Calculated properties

According to r2SCAN+SOC, TiW2Ru5Al2 (space group P4/mmm) has an E_form of -0.44 eV per atom. According to DFT-LDA, CaRhO₆I (space group P312) (remark: doubtful) has a hole effective mass m_h* harmonically averaged over directions of 2.720 mₑ. At the HSE06 hybrid DFT level, Cs₄BaSr₃Bi₄ (space group I4̄2m) (-0.8% biaxial strain in the (001) plane) shows a calculated direct band gap of 1.221 eV, a strain energy per atom of 0.450 meV atom⁻¹ and a mean in-plane stress σ_∥ (positive = tensile) of -0.175 GPa. At the HSE06 hybrid DFT level, NaIrTe₂ (space group R3m) shows a calculated direct band gap of 1.462 eV. At the r2SCAN meta-GGA level, Hf₃ZrC (space group Pm3̄m) shows an incompressibility of 143 GPa. At the DFT (PBEsol) level, Rb₂HOBr (space group P2₁/m) (+0.5% uniaxial strain along [001]) shows a calculated bandgap of 3.41 eV. Experimentally, TiRh (phase not stated) has a formation enthalpy of -143 kJ/mol (calorimetry at 1400 K, high-temperature mixing calorimetry). At the MS2 level, B2 TiRh (space group Pm-3m) shows an E_form of -0.73 eV per atom. Measurements on Ba2ZnWO6 (Fm-3m) find a volume of 13.37 Å³/atom (diffraction). According to BLYP, cubic double perovskite Ba₂ZnWO₆ has an average volume per atom of 14.5 Å^3/atom.